According to PBE+U, monoclinic AgMnMo2O8 (space group P2/c, No. 13) has a formation energy of -1.8 eV/atom.
According to PBEsol, LaTaN2O (space group Fmmm) (+2% uniaxial strain along [010], other dimensions held) has an energy relative to the unstrained cell of 5.630 meV/atom and a uniaxial stress, positive in tension of 7.106 GPa.
At the PBEsol level, hexagonal YRu3Si2 (space group P6/mmm, No. 191) ((0001) biaxial strain, ε = -1%) shows an energy relative to the unstrained cell of 2.863 meV/atom and a mean in-plane stress, positive in tension of -2.402 GPa.
At the PBEsol level, CuMnO2 (space group C2/m) (remark: not the ground state) shows a volume of 11 Å³/atom. Experimentally, CuMnO2 (C2/m) has a volume of 11.38 Å³/atom (diffraction).
At the PBEsol level, HfCoIr2Si4 (space group Pm) (+3% biaxial strain in the (001) plane) shows a volume of 15 Å³/atom.
At the SevenNet-0+D3(BJ) (machine-learned potential) level, Janus SnSSe (space group P3m1) (+2.4% biaxial strain in the (0001) plane) shows an energy relative to the unstrained cell of 8.713 meV/atom and a mean in-plane stress, positive in tension of 2.431 GPa.
At the MACE-MPA-0 (machine-learned potential) level, rhombohedral Y2AlGaO6 (space group R3, No. 146) shows a volume of 12 Å³/atom.
At the Stillinger-Weber (force field) level, monoclinic HgZnS2 (space group Cm, No. 8) (+1.5% axial strain in the [010] direction) shows a volume of 23 Å³/atom.
According to HSE06+D3(BJ), LiCuO (space group I4/mmm) has a theoretical smallest direct gap of 2.897 eV.
According to PBEsol, beta-Li3N has a theoretical band gap of 1.2 eV. In experiments on Li3N (P6/mmm), the band gap is 2.2 eV (300 K).
According to RPBE, tetragonal CaOsO2Te (space group P4/mmm, No. 123) has a theoretical band gap of 0.0 eV.
At the PBEsol level, monoclinic InGa5N6 (space group Cm, No. 8) ((001) biaxial strain, ε = -1%) shows a theoretical band gap of 1.3 eV.
According to LDA (VWN), tetragonal MnCo (space group P4/mmm, No. 123) has a theoretical band gap of 0.0 eV.
According to SCAN, CuAu-ordered GaAlAs2 has a theoretical band gap of 1.2 eV.
At the PBEsol level, monoclinic Mo5CrN6 (space group C2/m, No. 12) shows a shortest distance from Mo to its first shell of neighbours of 2.116 Å and a longest distance from Mo to its first shell of neighbours of 2.181 Å.
According to LDA, orthorhombic Cd3SeTe2 (space group Imm2, No. 44) has an elastic Debye temperature of 167.9 K.
According to PET-OMat-S (machine-learned potential), tetragonal TiNbCo3Al3 (space group P-4m2, No. 115) has a shear modulus (Hill average) of 55.63 GPa, a Young's modulus (Hill average) of 148.2 GPa, an elastic constant C11 of 185.3 GPa, an elastic constant C12 of 143.0 GPa, an elastic constant C13 of 115.8 GPa and an elastic constant C33 of 201.4 GPa.
At the SevenNet-0 (machine-learned potential) level, orthorhombic La2IrSn4 (space group Amm2, No. 38) ((010) biaxial strain, ε = +2%) shows a volume of 28 Å³/atom.
According to r2SCAN+rVV10, HfPt3Se8 (space group C2/m) has a volume of 23 Å³/atom.
According to r2SCAN+rVV10, tetragonal SnCdSSe (space group P4/mmm, No. 123) has a volume of 23 Å³/atom.
At the LDA level, rhombohedral KRbSn2O3 (space group R-3m, No. 166) shows a theoretical smallest direct gap of 0.837 eV.
At the PBE level, hexagonal WMoCo6 (space group P-6m2, No. 187) shows a density of states within about 0.2 eV of the Fermi level of 0.704 states/eV per atom, a spin polarisation near the Fermi level of -14.65 % and a largest spin moment on one atom of 0.386 μB.
At the optB88-vdW level, rock-salt NbC (space group Fm-3m) shows a volume of 11 Å³/atom. As measured, it has a volume of 11.16 Å³/atom (diffraction).
At the r2SCAN level, orthorhombic TiPtSi2 (space group Pmma, No. 51) shows a lattice constant a of 7.210 Å, a lattice constant b of 3.490 Å, a lattice constant c of 4.718 Å, a density of 8.366 g/cm³ and a mean distance to the nearest neighbour of 2.526 Å.